With GFN1-xTB (tight binding), we obtain for TiN a mean atomic volume of 9 Å^3/atom. In experiments on TiN (Fm-3m), the volume is 9.49 Å³/atom (diffraction). With GFN1-xTB (tight binding), we obtain for rock-salt InN (started as Pmmn) a mean atomic volume of 14 Å^3/atom. In the lab, InN (P63mc) shows a volume of 15.39 Å³/atom (diffraction). With DFT (PBEsol), we obtain for ZnB₄Ge (Pmmm, orthorhombic) (at 6 GPa) a mean atomic volume of 9 Å^3/atom. With TPSS, we obtain for GaAlN2 (Pmn21) (at 4 GPa) a mean atomic volume of 11 Å^3/atom. With SevenNet-l3i5+D3(BJ) (machine-learned potential), we obtain for TaAgO₃ (R3̄c, rhombohedral) a mean atomic volume of 12 Å^3/atom. As measured, TaAgO3 (R3c) has a volume of 12.10 Å³/atom (diffraction). With DFT (PBEsol), we obtain for FeCo4Ni (P3m1) (-0.5% biaxial strain in the (0001) plane) a mean atomic volume of 11 Å^3/atom. Calculations on InScN₂ (Pm, monoclinic) (+1.5% uniaxial strain along [100]) with DFT (PBEsol) yield a mean atomic volume of 12 Å^3/atom. With DFT (PBEsol), we obtain for Na₄Br₃Cl (Pm3̄m, cubic) (at 1.5 GPa) a mean atomic volume of 24 Å^3/atom. With DFT (PBEsol), we obtain for TiCo2Ni (P4/mmm) (+1.6% biaxial strain in the (100) plane) a mean atomic volume of 11 Å^3/atom. With MS2, we obtain for In₂Au (Fm3̄m, cubic) a mean atomic volume of 23 Å^3/atom. As measured, it has a volume of 22.91 Å³/atom (diffraction). Calculations on rutile-type TaO₂ with DFT (PBE) yield a mean atomic volume of 12 Å^3/atom. Experimentally, TaO2 (I41/a) has a volume of 11.31 Å³/atom (diffraction). Calculations on GaInNAs (P3m1, trigonal) with PET-MAD-S 1.6 (machine-learned potential) yield a mean atomic volume of 19 Å^3/atom.